Computed values

| formula | symmetry | case | theory | remark | ω_max(Γ) [cm-1] | measured |
|---|---|---|---|---|---|---|
| Sc3RuAg2 | P4/mmm, no. 123 | +2% [001] uniaxial strain, lateral dimensions fixed | PBEsol | without LO-TO splitting | 283 | - |
| ZrS2 | P21/m | - | r2SCAN | without LO-TO splitting | 352 | ZrS2 (P-3m1): highest zone-centre phonon = 335 cm⁻¹ (Raman at room temperature) |
| AgAuSn8 | C222, no. 21 | -2% biaxial strain parallel to (100) | PET-OMat-S (machine-learned potential) | without LO-TO splitting | 136 | - |
| CuGeP2 | I-42d, no. 122 | +2% biaxial strain parallel to (001) | PBEsol | without LO-TO splitting | 352 | - |
| Ti3W2 | R-3m, no. 166 | - | HSE06 | without LO-TO splitting | 256 | - |
| Y2Ag2Te | P-6m2, no. 187 | - | r2SCAN | without LO-TO splitting | 212 | - |
| Cu2InGaS4 | I-4, no. 82 | shear strain of +3.6% between the [001] and [110] directions | HSE06 | without LO-TO splitting | 350 | - |
| RbLiMgSe2 | I-4m2, no. 119 | - | vdW-DF-cx | without LO-TO splitting | 388 | - |
| Ba4As2HBr | R-3m | +3% biaxial strain in the (0001) plane, other dimensions held | r2SCAN | without LO-TO splitting | 558 | - |
| Rb3TlCl4 | I4/mmm, no. 139 | -3% biaxial strain parallel to (100) | r2SCAN | without LO-TO splitting | 160 | - |
| K2CuIrH6 | P-3m1 | -0.5% biaxial strain in the (0001) plane | PBEsol | without LO-TO splitting | 1955 | - |
| In2AlAsSb2 | I-4m2, no. 119 | - | PBEsol | without LO-TO splitting | 316 | - |
| W3MoGeSi7 | P4mm, no. 99 | - | PET-MAD-S 1.6 (machine-learned potential) | without LO-TO splitting | 449 | - |
| Fe2Rh | Fd-3m | - | PET-OMat-S (machine-learned potential) | without LO-TO splitting | 370 | - |
| Fr2MnI2Cl4 | I4/mmm, no. 139 | - | r2SCAN | without LO-TO splitting | 341 | - |
| Mn2FeIn | P4/mmm, no. 123 | - | BEEF-vdW | doubtful: it relaxed to a cell whose proportions differ from the given one's by over 8%; without LO-TO splitting | 244 | - |
| BaBiS3 | Imma, no. 74 | - | SevenNet-0 (machine-learned potential) | without LO-TO splitting | 296 | - |
| CdBi2SiN4 | I-42m, no. 121 | pressure: 10 GPa | r2SCAN | without LO-TO splitting | 799 | - |
| AuInGa2 | P4/mmm, no. 123 | - | HSE06 | without LO-TO splitting | 133 | - |
| RuIrNi2Si8 | P4/mmm | - | PBEsol | without LO-TO splitting | 433 | - |
| BaPd2Ga | R-3m, no. 166 | - | SevenNet-l3i5 (machine-learned potential) | without LO-TO splitting | 175 | - |
| RhSn2 | Fm-3m | -1% biaxial strain in the (001) plane | r2SCAN | without LO-TO splitting | 165 | - |
| BaCaMgAu2 | I-4m2 | - | PET-OMAD-S (machine-learned potential) | without LO-TO splitting | 240 | - |
| BiSbSeTe2 | P2/m, no. 10 | +1.5% [010] uniaxial strain, lateral dimensions fixed | rVV10 | without LO-TO splitting | 154 | - |
| BaIrCuZn | R3m | - | PBEsol | without LO-TO splitting | 233 | - |
| Ti4WC4 | I4/m | - | PBEsol | without LO-TO splitting | 703 | - |
| beta-CoGa | - | +1% biaxial strain parallel to (111) | LDA | without LO-TO splitting | 258 | - |
| CaZr2TeO8 | Cmmm, no. 65 | +1.5% biaxial strain parallel to (001) | PBEsol | without LO-TO splitting | 742 | - |
| alpha-gallium mononitride | - | +1% biaxial strain parallel to (10-10) | PBEsol | without LO-TO splitting | 663 | unstrained GaN (P63mc): highest zone-centre phonon = 692 cm⁻¹ (300 K, inelastic x-ray scattering) |
| BaO3 | Aea2 | - | SevenNet-0+D3(BJ) (machine-learned potential) | without LO-TO splitting | 814 | - |
| ZrSb2 (zirconium diantimonide) | I4/mcm, no. 140 | - | HSEsol | without LO-TO splitting | 270 | - |
| CaZnAsI | R-3m | - | HSE06+D3 | without LO-TO splitting | 255 | - |